First-principles data

Q: What does G0W0 with the Bethe-Salpeter equation (from r²SCAN) give for beta-Ga2O3 (C2/m) (remark: estimated for the indirect exciton, with the direct one at 4.70 eV)?
A: The theoretical Eg^opt (G0W0+BSE) is 4.61 eV.
In experiments on it, the band gap is 4.9 eV (bulk).

Q: What does r²SCAN+rVV10 give for Ac3Au11 (Immm, orthorhombic)?
A: The ΔEf is -0.66 eV per atom.

Task: estimate the DFT (r2SCAN) result for marcasite-type RuSb2 (Pnnm).
Answer: mean atomic volume 21.5 A^3/atom
Experiment gives it a volume of 21.05 Å³/atom (diffraction).

Task: estimate the r²SCAN0 result for orthorhombic CaZrO3.
Answer: mean atomic volume 12.7 A^3/atom
In experiments on it, the volume is 12.87 Å³/atom (diffraction).

Task: estimate the revTPSS result for Heusler Fe2MnAl.
Answer: mass density 7.32 g/cm3

Q: What does DFT (r2SCAN) give for Hf5Al3N (P63/mcm)?
A: The Wulff shape elongation is 1.01, the equilibrium morphology flatness is 1, the Wulff area ratio A_{hkl}/A_total for the dominant form is 39 %, the Wulff-averaged surface energy is 1.985 J/m², the nanoparticle formation energy (size 5 nm) is -0.472 eV per atom and the sphericity Ψ of the equilibrium particle shape is 0.96.

Q: What does DFT (r2SCAN) give for FeNi3Be2 (P4/mmm, tetragonal)?
A: The ΔEf is -0.33 eV per atom.

Q: What does DFT (r2SCAN) give for Eu3InO (Pm-3m, cubic)?
A: The mean atomic volume is 25.6 A^3/atom.

Task: estimate the DFT (PBEsol) result for Mg3Ti9O20 (Cm, monoclinic).
Answer: mass density 3.77 g/cm3, ΔE vs. competing phases 2 meV/atom and DOS at EF 0.31 per eV per atom

Q: What does DFT (r2SCAN) give for Ca2Cu3 (Cmcm)?
A: The mean atomic volume is 21.1 A^3/atom.

Task: estimate the DFT (r2SCAN) result for C15 ZrZn2.
Answer: ΔEf -0.37 eV per atom
In experiments on ZrZn2 (Fd-3m), the formation enthalpy is -148 kJ/mol, or -0.512 eV/atom (298 K).

Q: What does DFT (r2SCAN) give for Ba6RhPt2 (Pnnm)?
A: The net magnetization is 0.00 Bohr magnetons per atom.

Q: What does DD-r²SCANH with spin-orbit coupling give for Ge4Se9 (Pca21, orthorhombic)?
A: The theoretical electronic band gap is 2.62 eV.

Task: estimate the DFT (r2SCAN) result for ScCo (Pm-3m, cubic).
Answer: average energy of a set of vacancies 1.93 eV

Q: What does DFT (r2SCAN) give for the TiGeSi(130) surface (C2/c, monoclinic) (slab: large)?
A: The H adsorption energy (r2SCAN) is -0.25 eV, the N adsorption energy (r2SCAN) is -1.27 eV and the r²SCAN adsorption energy difference ΔE_H* − ΔE_N* is 1.019 eV.

Task: estimate the r²SCAN+rVV10 result for Zr2TiO6 (Pbcn, orthorhombic).
Answer: net magnetization 0.00 Bohr magnetons per atom